First-principles data

compound & space group & case & theory & remark & result & measured \\
\hline
NbTiIr6 & P-6m2 & - & LAK & - & average volume per atom 15 Å3/atom & - \\
Fe4TiSi3 & P4/mmm & -2% biaxial strain in the (001) plane & v2-sregTM & - & average DOS within approximately ±0.2 eV of the Fermi level 0.169 states/eV per atom & - \\
Cu2AlBO4 & I-4 & - & SevenNet-l3i5 (machine-learned potential) & without LO-TO splitting & highest optical phonon frequency at Γ 853 cm^-1 & - \\
Ge3SnS2Se2 & Pmm2 & - & HSE06 hybrid DFT & doubtful: it includes the strain energy of another functional's geometry & ΔHf -0.2 eV per atom & - \\
KAgPtF6 & P312 & +2% biaxial strain parallel to (0001) & B3LYP & - & calculated band gap 4.4 eV & - \\
Pb2SnTi3O9 & P4/mmm & at p = 6 GPa & r2SCAN meta-GGA & - & directionally averaged hole effective mass (harmonic mean) 0.460 m₀ & - \\
NaBeSb & P4/nmm & in the unit cell of NaBeAs & TASK & - & conduction-band effective mass 0.49 m₀ & - \\
Zn8SeTe7 & Pmm2 & - & DFT-LDA & - & conduction-band effective mass 0.07 m₀ & - \\
Co2Pd2Fe & I4mm & - & GGA-PBEsol & - & bulk modulus 212 GPa & - \\
Pd3InSn2 & P4mm & - & r2SCAN+rVV10 & - & average DOS within approximately ±0.2 eV of the Fermi level 0.246 states/eV per atom & - \\
La3ScBiSb3 & Amm2 & - & GAM & - & average DOS within approximately ±0.2 eV of the Fermi level 0.195 states/eV per atom & - \\
Pb2Mg2SnSe5 & R3m & - & GGA-PBEsol & doubtful: the gap is so narrow that the bands may be inverted & directionally averaged hole effective mass (harmonic mean) 0.185 m₀ & - \\
K2CdZnF6 & Fm-3m & - & optB88-vdW & - & calculated band gap 3.5 eV & - \\
LiZrIrSn & F-43m & - & r2SCAN meta-GGA & - & C44 102.6 GPa; Poisson's ratio from the Hill-averaged bulk and shear moduli 0.277; aggregate compressional wave velocity VP 5.012 km s⁻¹; isotropic aggregate VS 2.786 km s⁻¹; θD from elastic constants 360.4 K & - \\
Nb5Ir & Cmmm & at 4 GPa & r2SCAN meta-GGA & - & a-axis lattice constant 4.543 angstrom; lattice constant b 9.746 angstrom; lattice parameter c 4.569 angstrom; mass per unit volume 10.78 g cm⁻³; mean distance to the closest neighbouring atom 2.781 angstrom; min. Nb–1NN distance 2.777 angstrom & - \\
C12H8AgN5O3 & C2 & at p = 2 GPa & HISS & - & conduction-band effective mass 1.73 m₀ & - \\
MoCr2Ge & Ama2 & -1% biaxial strain parallel to (010) & GGA-PBEsol & - & average DOS within approximately ±0.2 eV of the Fermi level 0.693 states/eV per atom; strain energy per atom 3.893 meV/atom; mean in-plane stress (negative in compression) -4.815 GPa & - \\
In2Al2BP5 & Cm & -2.4% biaxial strain in the (010) plane & r2SCAN meta-GGA & - & calculated min. direct gap 0.961 eV & - \\
Cd4SSe2Te & P4/mmm & at 3 GPa & DFT-LDA & - & average DOS within approximately ±0.2 eV of the Fermi level 0.247 states/eV per atom & - \\
potassium germanium fluoride & P-3m1 & - & MACE-MPA-0 (machine-learned potential) & - & average volume per atom 15 Å3/atom & volume 14.13 Å³/atom (diffraction) \\
Pb4Hg2Se5Te & P-3m1 & - & GGA-PBEsol & - & average DOS within approximately ±0.4 eV of the Fermi level 0.211 states/eV per atom; Voigt–Reuss–Hill shear modulus 18.65 GPa; E_Hill 50.44 GPa; C11 80.89 GPa; C12 46.06 GPa; C13 45.28 GPa & - \\
In4AlP4As & R3m & -2% biaxial strain in the (11-20) plane & HSE06 hybrid DFT & - & a-axis lattice constant 4.090 angstrom; lattice parameter c 49.75 angstrom; mass per unit volume 4.656 g cm⁻³; mean distance to the closest neighbouring atom 2.474 angstrom; min. In–1NN distance 2.513 angstrom; d_max from In to its first coordination shell 2.594 angstrom & - \\
Hf2Ge & I4/mcm & +1.6% biaxial strain in the (110) plane, other dimensions held & EV93 & doubtful & average DOS within approximately ±0.2 eV of the Fermi level 0.389 states/eV per atom & - \\
Li8Cu & C2/m & - & WC & - & average DOS within approximately ±0.2 eV of the Fermi level 0.430 states/eV per atom & - \\
CoPt12Rh3 & P4/mmm & - & MACE-MPA-0 (machine-learned potential) & without LO-TO splitting & highest optical phonon frequency at Γ 192 cm^-1 & - \\
cubic Laves phase lanthanum dialuminide & - & - & MACE-MPA-0 (machine-learned potential) & - & average volume per atom 22 Å3/atom & - \\
Ag4Mg5Tl & P4/mmm & +4.5% biaxial strain parallel to (001) & GGA-PBEsol & - & average DOS within approximately ±0.2 eV of the Fermi level 0.319 states/eV per atom; mean in-plane stress (negative in compression) 2.323 GPa & - \\
MgMoF6 & P63/mmc & - & r2SCAN meta-GGA & - & magnetic moment per atom 0.2 μB per atom & - \\
BeCu2SiTeSe3 & P1 & - & PET-MAD-S 1.6 (machine-learned potential) & - & bulk modulus 65 GPa & - \\
LiScTaCoCu2Al3 & Pm & -0.8% biaxial strain parallel to (001) & r2SCAN meta-GGA & - & d_max from Li to its first coordination shell 3.024 angstrom; relative change in the (001) interplanar spacing 0.821 % & - \\
HfRu3C & Pm-3m & -0.8% biaxial strain parallel to (110) & r2SCAN meta-GGA & - & average DOS within approximately ±0.2 eV of the Fermi level 0.265 states/eV per atom; strain energy per atom 3.151 meV/atom; mean in-plane stress (negative in compression) -4.676 GPa & - \\
VPt2Al4 & R-3m & uniaxial [1-100] strain of +3% & GGA-PBEsol & not the ground state; doubtful: the result may have an error that comes from the set-up or the analysis & largest atomic spin magnetic moment 1.991 μB & - \\